DFT results

NiAs-type ZrTe [P63/mmc] by MACE-MPA-0 (machine-learned potential) => mean atomic volume 24.0 Å³/atom [observed: volume 22.75 Å³/atom (diffraction)]
yttrium orthotantalate [Cmmm] by PBEsol => computed E_g^dir 2.700 eV [observed: YTaO4 (C2/c): optical gap 5.0 eV (single crystal, absorption edge from Tauc plots of polarized transmittance)]
Ag2 O7 P2 Pd1 [C2/c], ε_biax = +2% in the (010) plane, all other strains zero by PBE => E_strain 3.370 meV atom⁻¹, average in-plane stress (tensile positive) 2.018 GPa
α-protactinium metal by PBEsol => mean atomic volume 23.4 Å³/atom [observed: volume 24.94 Å³/atom (diffraction)]
Al1 Fe2 Mn1 [I4/mmm], ε_biax = +1.5% in the (100) plane, all other strains zero by LDA => maximum site-projected spin moment 2.098 Bohr magnetons
Al3 Cu2 Rh1 [Fmm2] by PBEsol (remark: doubtful) => c-axis length 7.635 Å
rubidium tetrachlorocuprate(II) [Cmce] by PBEsol => total magnetic moment per atom 0.13 Bohr magnetons per atom
Hf1 O4 Sn1 [Cmmm] by r2SCAN => mean atomic volume 12.3 Å³/atom
N2 Nb1 Zr1 [P6̄m2] by LDA => average DOS within approximately ±0.2 eV of the Fermi level 0.370 states/eV per atom
Si3 Ti2 Zr3 [P6₃/mcm] by r2SCAN => formation energy per atom -0.90 eV atom⁻¹
kalsilite KAlSiO₄ [P31c] by rSCAN (remark: doubtful) => directionally averaged hole effective mass (harmonic mean) 1.892 m₀
As2 B3 Ga1 N2 [P3m1] by rev-vdW-DF2 => mean atomic volume 13.0 Å³/atom
Co1 Pt1 [Pm3̄m] by PBEsol => average DOS within approximately ±0.2 eV of the Fermi level 1.711 states/eV per atom, average Fermi velocity 2.374 10⁵ m/s, electron spin polarization in an energy window around E_F -86.42 %, maximum site-projected spin moment 1.986 Bohr magnetons [observed: Co1 Pt1 (P4/mmm): ordered moment 1.7 μB (for Co, on a powder)]
defect chalcopyrite mercury selenogallate [I4̄], uniaxial strain ∥ [001]: +0.75% by PBEsol => computed E_g^dir 0.911 eV [observed: unstrained HgGa2Se4 (thiogallate, I-4): smallest direct gap 1.95 eV (300 K, optical)]
ZrPtS2Se2, sheet, +4.5% uniaxial strain along a shortest lattice vector by PBEsol => directionally averaged hole effective mass (harmonic mean) 0.588 m₀, E_strain 16.80 meV atom⁻¹, uniaxial stress (tension positive) 3.286 N/m
Co5 Cu1 Pt2 [P3m1] by PBEsol => calculated density 12.88 g/cm^3, average nearest-neighbor distance 2.496 Å, a-axis length 2.598 Å, c-axis length 16.51 Å, average distance from the Pt site to its 12 nearest neighbors 2.625 Å